At the DFT (PBE) level, Sn₂Si₃C₅ [R3m] shows a theoretical band gap of 0.89 eV.

According to DFT (r2SCAN), In₆GaSb₇ [R3m] ((0001) biaxial strain, ε = +0.8%) has a theoretical band gap of 0.00 eV.

According to DFT (PBEsol), BCT-ZnO (-0.75% [100] uniaxial strain) has a theoretical band gap of 0.69 eV. Measurements on unstrained ZnO (hexagonal, P63mc) find a band gap of 3.3 eV.

According to HSE06@PBE, CdCl₂ [P4̄m2] has a theoretical band gap of 4.23 eV. Experimentally, CdCl2 (R-3m) has a band gap of 6.4 eV (single crystal, near-normal-incidence reflectance).

At the hybrid DFT (HSE06) level, Ge₄SSe₂Te [Pm] ((001) biaxial strain, ε = +0.75%) shows a theoretical band gap of 1.21 eV.

According to PBE0@PBE, defect chalcopyrite ZnIn₂Se₄ has a theoretical band gap of 2.38 eV. In the lab, it shows a band gap of 1.82 eV (defect chalcopyrite, photoelectric).

At the DFT (LDA) level, cubic perovskite CsSnBr₃ (+2.4% (111) biaxial strain, out-of-plane dimension fixed) shows a theoretical band gap of 0.55 eV.

At the DFT (LDA) level, LaAgAu [P6̄m2] shows a theoretical band gap of 0.00 eV.